DFT results

Compound & Symmetry & Functional & Hole mass in the heaviest direction [m_e] & Hole density of states mass [m_e] & Effective density of valence states at 300 K [per cm³] & experimental value \\
\hline
Ca3RuO6 & P21/c & HSE06 & 13 & 5.1 & 2.8e+20 & - \\
IrMg$_{3}$O$_{6}$ & #148 & HSE06 & 5.8 & 9.3 & 7.1e+20 & - \\
CdCu$_{2}$Se$_{3}$SnTe & #8 & HSE06 + SOC & 1.3 & 0.51 & 9.1e+18 & - \\
BiSb$_{3}$Te$_{6}$ & #166 & HSE06 + SOC & 0.34 & 0.54 & 9.8e+18 & - \\
Cu3SiO4 & I-42m & HSE06 & 9.6 & 8.8 & 6.6e+20 & - \\
BaCuN & #15 & HSE06 + SOC & 1.8 & 1.2 & 3.5e+19 & - \\
BiPd2O4 & P-1 & HSE06 + SOC & 19 & 4.2 & 2.2e+20 & - \\
AgBa$_{2}$Si$_{3}$ & #70 & HSE06 + SOC & 1.3 & 2.4 & 9.1e+19 & - \\
Bi$_{4}$MnS$_{7}$ & #12 & HSE06 & 1.6 & 1.5 & 4.7e+19 & - \\
IrO$_{4}$Y & #14 & HSE06 & 7.0 & 6.7 & 4.4e+20 & - \\
Ce$_{3}$AgSiS$_{7}$ & P6$_{3}$ & HSE06 & 6.4 & 2.2 & 8.2e+19 & - \\
2H-TaSe2 & P63/mmc & HSE06 & 3.5 & 4.7 & 2.6e+20 & - \\
black phosphorus & - & HSE06 + SOC & 0.92 & 0.32 & 4.6e+18 & hole mass 0.427 m_e (black phosphorus, single crystal, cyclotron mass, field perpendicular to ab plane, 1.3-3.2 meV, cyclotron resonance) \\
AgCu$_{2}$S$_{4}$Sb & #121 & HSE06 + SOC & 0.68 & 0.58 & 1.1e+19 & - \\
Bi$_{2}$Gd$_{3}$O$_{8}$ & #8 & HSE06 & 10 & 3.0 & 1.3e+20 & - \\
Ag2HgSnTeSe3 & Cm & HSE06 + SOC & 2.5 & 0.41 & 6.7e+18 & - \\
BiSiTe$_{3}$ & #148 & HSE06 + SOC & 0.38 & 0.27 & 3.5e+18 & - \\
BaCF$_{2}$O$_{3}$Zn & #176 & HSE06 + SOC & 33 & 28 & 3.7e+21 & - \\
IrO$_{4}$Sc & #14 & HSE06 & 19 & 9.9 & 7.8e+20 & - \\
Sb$_{2}$SrZn$_{2}$ & #164 & HSE06 + SOC & 0.36 & 0.23 & 2.8e+18 & hole mass 0.56 m_e (powder, 300 K) \\
Ge$_{2}$SeTe & #6 & HSE06 + SOC & 0.15 & 0.097 & 7.6e+17 & - \\
As$_{4}$Cd$_{2}$GeSn & #82 & HSE06 + SOC & 0.41 & 0.28 & 3.8e+18 & - \\
Ba5P4 & Cmce & HSE06 + SOC & 5.1 & 1.0 & 2.5e+19 & - \\
double perovskite IrO$_{6}$Sr$_{2}$Y & #14 & HSE06 & 9.0 & 6.9 & 4.5e+20 & - \\
AgCuO2 & C2/m & HSE06 + SOC & 5.8 & 4.4 & 2.3e+20 & - \\
BaO$_{8}$Ru$_{2}$ & #12 & HSE06 & 50 & 4.6 & 2.5e+20 & - \\
Cu$_{2}$GeSe$_{2}$Te & #44 & HSE06 + SOC & 1.6 & 0.40 & 6.2e+18 & - \\
S$_{4}$V$_{5}$ & #87 & HSE06 & 33 & 9.9 & 7.9e+20 & - \\
Hg2CdTeSe2 & Cmc21 & HSE06 + SOC & 0.98 & 0.67 & 1.4e+19 & - \\
CaIrO3 & Pnma & HSE06 & 2.0 & 4.3 & 2.2e+20 & - \\
famatinite Cu3SbS4 & I-42m & HSE06 + SOC & 0.65 & 1.3 & 3.7e+19 & - \\
CaCu$_{3}$O$_{12}$V$_{4}$ & #148 & HSE06 & 4.0 & 5.4 & 3.2e+20 & - \\